DFT results

compound	symmetry	case	theory	remark	result	experiment
Al2NP	R3m	+0.75% biaxial strain in the (0001) plane	revPBE	without LO-TO splitting	highest-frequency Γ mode without LO–TO splitting 623 cm-1	-
HgMg2SeTe2	P3m1	+2.4% biaxial strain in the (0001) plane, other dimensions held	GW (G₀W₀@PBE)	-	calculated minimum direct band gap 0.778 eV	-
InB4Sb5	Cm	-	SevenNet-l3i5 (machine-learned potential)	-	G_VRH 36.16 GPa; VRH-averaged elastic modulus E 91.36 GPa; Voigt-Reuss-Hill Poisson ratio ν_VRH 0.263; empirical-model Hv 5.460 GPa; polycrystalline longitudinal sound velocity 4.303 km s⁻¹; transverse sound velocity v_t of the polycrystalline aggregate 2.439 km s⁻¹	-
δ3-molybdenum mononitride	-	-	PBE	-	cell volume per atom 10.1 Å3/atom	volume 10.01 Å³/atom (diffraction)
ordered Hf0.5Ti0.5NbSi2	Pmmm	at 10 GPa	PBEsol	-	cell volume per atom 14.6 Å3/atom	-
beta-gallium(II) selenide	-	-	vdW-DF-C09	-	cell volume per atom 24.4 Å3/atom	volume 24.24 Å³/atom (diffraction)
NaBiO2	C2/c	-	revPBE	-	calculated electronic band gap 1.26 eV	-
NbWS2Se2	-	freestanding sheet, +1.5% biaxial strain in its plane	GFN1-xTB (tight binding)	doubtful: it relaxed to a cell whose proportions differ from the given one's by over 8%	average DOS within approximately ±0.2 eV of the Fermi level 0.473 states/eV per atom; strain energy per atom 4.848 meV atom⁻¹; average in-plane stress (tensile positive) 1.393 N/m	-
Au2CuInSn4	Pmn21	-	PET-MAD-S 1.6 (machine-learned potential)	-	E_f -0.01 eV per atom	-
BaTiO2S	Pm	-1.6% uniaxial strain along [010]	PBEsol	-	calculated minimum direct band gap 1.683 eV	-
AgCuS (copper silver sulfide)	P4/nmm	at 8 GPa	LDA	doubtful	average DOS within approximately ±0.2 eV of the Fermi level 0.075 states/eV per atom	-
K2Te3 (dipotassium tritelluride)	Pnma	+2.4% shear strain between [010] and [001]	BLYP	-	electron band mass 0.24 m0	-
InGa4AlAs6	P3m1	-	SevenNet-l3i5 (machine-learned potential)	-	bulk modulus B 55 GPa	-
HgGaSSe	P3m1	-	PBE+D3(BJ)	-	E_f -0.22 eV per atom	-
cubic perovskite lanthanum aluminum oxide	-	+3% uniaxial strain along [111]	GW (G₀W₀@PBE)	-	calculated electronic band gap 4.73 eV	unstrained LaAlO3 (R-3c): band gap 5.6 eV (single crystal, optical measurement)
ordered Mo0.5W0.5STe	P-6m2	-1.5% biaxial strain in the (0001) plane	MACE-MPA-0+D3(BJ) (machine-learned potential)	without LO-TO splitting	highest-frequency Γ mode without LO–TO splitting 409 cm-1	-
VRuSi	F-43m	-	r2SCAN	-	cell volume per atom 15.4 Å3/atom	-
BiGaO3	P63/mmc	-	PBEsol	-	bulk modulus B 156 GPa	-
ordered Ge0.5Si0.5O2	Cmmm	-2.4% uniaxial strain along [100]	rigid-ion Morse (force field)	-	cell volume per atom 8.8 Å3/atom	-
ordered NbAs0.25P0.75	Fdd2	-	PBE	-	E − E(Pmm2 ordering) 4.522 meV atom⁻¹	-
CoPd3B2	Fmm2	-	MACE-MPA-0 (machine-learned potential)	-	E_f -0.03 eV per atom	-
wurtzite lithium iodide	-	-2.25% biaxial strain in the (0001) plane	GW (G₀W₀@PBE)	-	calculated electronic band gap 6.37 eV	LiI (P63mc): optical gap 6.12 eV (film, exciton spectrum)
fluorite-type terbium dihydride	-	-1.5% biaxial strain in the (111) plane	CHGNet 0.3.0 (machine-learned potential)	not the ground state	strain energy per atom 2.124 meV atom⁻¹; average in-plane stress (σ_xx + σ_yy)/2 (tensile > 0) -2.005 GPa	-
CuAu-ordered In0.5Ga0.5Sb	P-4m2	+2% uniaxial strain along [110]	AM05	-	calculated electronic band gap 0.00 eV	unstrained In0.5Ga0.5Sb (alloy, F-43m): band gap 0.34 eV